Crystal, Symmetry, System, Functional, Remark, Result, measured
ZrSnSe4, -, "two-dimensional structure, -1.2% uniaxial strain in its plane, at right angles to a shortest lattice vector", PBEsol, -, calculated band gap 0.00 eV, -
rhombohedral MgZn4S4Se, R3m, -, MACE-MPA-0 (machine-learned potential), -, V/N 21.5 A^3/atom, -
monoclinic In6AlSb2As5, Cm, -, LDA, doubtful: it includes the strain energy of another functional's geometry, formation energy per atom -0.18 eV/atom, -
antifluorite disodium oxide, -, +2.4% biaxial strain in the (110) plane, PBEsol, -, static ε_r 7.9, unstrained Na2O (Fm-3m): static permittivity 15 (at 450 MHz)
trigonal InSbNAs, P3m1, -, LDA, -, V/N 21.8 A^3/atom, -
Mn4Al6WO16, I-4, -, PBE+U, -, V/N 14.3 A^3/atom, -
trigonal Al3B5N8, P3m1, at 1 GPa, LDA, -, density of states within about 0.4 eV of the Fermi energy 0.177 states/eV per atom, -
ZrPtAs2Cl2, P2/m, -, PBE+D3(BJ), -, V/N 21.3 A^3/atom, -
rhombohedral Nb2Co3Ag, R-3m, -1.5% uniaxial strain along [1-100], MACE-MPA-0 (machine-learned potential), -, elastic strain energy 1.760 meV per atom; uniaxial normal stress (compression negative) -2.693 GPa, -
cubic perovskite BTO, -, -, r2SCAN, -, a-axis lattice constant 3.994 angstrom; mass per unit volume 6.077 g cm⁻³; average nearest-neighbor distance 2.162 angstrom; shortest center-to-vertex distance in the Ba coordination polyhedron 2.824 angstrom; maximum distance from Ba to its first-shell neighbors 2.824 angstrom, "a = 4.035 Å (298 K, diffraction), density 6 g/cm³ (cubic perovskite, approximate)"
rhombohedral In3Ga2P5, R3m, -, PBEsol, -, calculated band gap 0.57 eV, -
trigonal GaBP2, P3m1, -, PBE, -, a-axis lattice constant 3.526 angstrom; unit cell dimension c 5.960 angstrom; mass per unit volume 3.688 g cm⁻³; average nearest-neighbor distance 2.091 angstrom, -